Calculated properties

When the (010) surface of Ba2CaF6 (space group Immm) (11.9 Å film) is calculated with r2SCAN+SOC, the E_vac − E_VBM is 6.83 eV.

When TiTl2Cl2Br4 (space group C2/m, monoclinic) is calculated with PBEsol, the effective mass of electrons is 1.51 mₑ.

When the (10-10) surface plane of Al3As2Sb (space group P63mc, hexagonal) (slab thickness = 7.1 Å) is calculated with WC, the E_vac − E_VBM is 4.86 eV.

We ran vdW-DF-C09 on NiRuSi (space group Pnma, orthorhombic) and found that its atomic volume is 11.9 Å³ per atom.

We ran r2SCAN+rVV10 on a neutral Mn interstitial in MnGaGe (space group I4/mmm) (30-atom cell) and found that its electronic DOS in a window of about ±0.4 eV centered on the Fermi energy is 0.440 states/eV per atom, its spin polarization ratio near the Fermi energy is -7.09 %, its net spin magnetic moment per cell is 32.72 μ_B and its maximum local spin moment is 3.215 μ_B.

When VNiGe (space group P21/m) is calculated with PBEsol, the calculated VBM–CBM gap is 0.00 eV.

We ran PBEsol+DMFT on the (10-10) surface plane of MnSe (space group P63mc, hexagonal) (slab thickness = 7.2 Å) (remark: not the ground state) and found that its largest screened d-shell local moment in the paramagnetic phase is 4.833 μ_B and its largest instantaneous d-shell magnetic moment is 4.851 μ_B.

We ran vdW-DF3-opt1 on Cu2OCl2 (space group Fddd) and found that its electronic DOS in a window of about ±0.4 eV centered on the Fermi energy is 0.696 states/eV per atom.

When Pd substituting for Na in NaAlPb2O6 (space group R3) (1 in 4) is calculated with PBEsol, the substitutional energy is 3.39 eV.

We ran HSE06+D3(BJ) on the neutral iodine self-interstitial (I_i) in HfI3 (space group P-31m, trigonal) (periodic cell with 24 atoms) and found that its calculated width of the largest electronic gap close to EF is 0.230 eV and its calculated E_LUMO − E_HOMO is 0.000 eV.

We ran OFR2 on the (100) surface of ScSeS (space group P21) (14.7 Å film) (remark: doubtful: the cells may differ in a second way, such as a distortion that only some of them made, so their differences needn't come from the stated change) and found that its E_vac − E_VBM is 4.54 eV.

We ran SCAN+rVV10 on Al4Cu4Pd4Ti2ZrHf (space group I-42m, tetragonal) and found that its electronic DOS in a window of about ±0.4 eV centered on the Fermi energy is 0.412 states/eV per atom.

When La2Pd3Si3 (space group Pmmn) is calculated with r2SCAN, the unit cell dimension a is 4.275 Å, the length of lattice vector b is 4.282 Å and the cell length c is 17.31 Å.

When Ga2Co5Mn (space group I4/mmm, tetragonal) is calculated with r2SCAN, the single-crystal elastic constant C13 is 148.2 GPa, the single-crystal elastic constant C33 is 268.3 GPa, the single-crystal elastic constant C44 is 128.4 GPa, the maximum local spin moment is 3.335 μ_B, the Voigt-Reuss-Hill Poisson ratio ν_VRH is 0.283 and the speed of sound (longitudinal, polycrystalline) is 6.021 km s⁻¹.

When the (010) surface plane of Ga2In3P3Sb2 (space group Cm, monoclinic) (slab thickness = 4.2 Å) is calculated with HSE06, the E_vac − E_CBM is 3.36 eV.

We ran BEEF-vdW on Co substituting for Al (6-fold site) in Nb6Al7 (space group R-3m) (1 in 28) (remark: doubtful: it includes the strain energy of another functional's geometry) and found that its substitutional energy is -0.85 eV.

When MgAg2TiS4 (space group I-4) is calculated with AM05, the bulk modulus B is 62 GPa.

When the (100) surface of NaO3 (space group Imm2) (9.3 Å film) is calculated with r2SCAN (remark: doubtful: the cells may differ in a second way, such as a distortion that only some of them made, so their differences needn't come from the stated change), the E_vac − EF is 5.45 eV.

We ran r2SCAN on Ir2CaSi (space group I41/amd, tetragonal) and found that its electronic DOS in a window of about ±0.4 eV centered on the Fermi energy is 0.432 states/eV per atom.

When β-MoZnO4 is calculated with PBE0-1/3, the calculated width of the largest electronic gap close to EF is 5.055 eV and the calculated E_LUMO − E_HOMO is 5.055 eV. As measured, MoZnO4 (P2/c) has an optical gap of 3.17 eV (at an unstated temperature, by optical absorption, on a powder of microcrystals).

We ran r2SCAN on InAu2PdCo (space group P3m1, trigonal) and found that its electronic DOS in a window of about ±0.4 eV centered on the Fermi energy is 0.464 states/eV per atom and its maximum local spin moment is 2.144 μ_B.

When VCuMgO4 (space group Cmcm, orthorhombic) is calculated with HSE06, the calculated width of the largest electronic gap close to EF is 2.809 eV and the calculated E_LUMO − E_HOMO is 2.809 eV.

When the (010) surface plane of InNa5O4 (space group Pmmn, orthorhombic) (slab thickness = 7.6 Å) is calculated with r2SCAN+D4, the surface energy is 0.84 J/m2.

When arsenic on the sulfur site (As_S) in Hf2SSe3 (space group P2/m, monoclinic) (on 1 of 4 sublattice sites) is calculated with HSE06+D3(BJ), the substitutional energy is 3.00 eV.

We ran HSE06 on a (100)-cut slab of ZnPt2SrGe (film thickness ~9 Å, plane indexed on the ordered lattice, Ir replacing the outermost Pt atoms) and found that its E_vac − EF is 3.76 eV.

When BaLaCuTe3 (space group Pnma) is calculated with HSE06, the unit cell dimension a is 11.97 Å, the length of lattice vector b is 4.549 Å and the cell length c is 14.94 Å. When it is measured, a = 11.786, b = 4.513, c = 14.71 Å (diffraction, on the paper's own axes).

When the (001) surface plane of IrCs2OCl5 (space group Cmcm, orthorhombic) (slab thickness = 8.6 Å) is calculated with HISS, the E_vac − E_VBM is 7.87 eV.

When Ni2PtFe3 (space group P4/mmm, tetragonal) is calculated with HSEsol, the net magnetization is 1.92 μB/atom.

When a free-standing 2D crystal of Sn3TiS8 (space group P2/m, monoclinic) (1 monolayer) is calculated with HSE06+D3, the calculated lowest direct bandgap is 1.885 eV.

We ran PBEsol+DMFT on Rb3FeO3 (space group C2/m) and found that its largest screened d-shell local moment in the paramagnetic phase is 4.643 μ_B and its largest instantaneous d-shell magnetic moment is 4.677 μ_B.

We ran HSE06 on a (010) film of Au3In2Sn (about 8 Å thick (on the ordered crystal's own axes), with Bi for the outermost In) (remark: doubtful) and found that its electronic DOS in a window of about ±0.2 eV centered on the Fermi energy is 0.274 states/eV per atom.

When the (110) surface plane of Zn2AuTi (space group Fm-3m, cubic) (slab thickness = 8.7 Å) is calculated with PBEsol, the electronic DOS in a window of about ±0.2 eV centered on the Fermi energy is 0.642 states/eV per atom.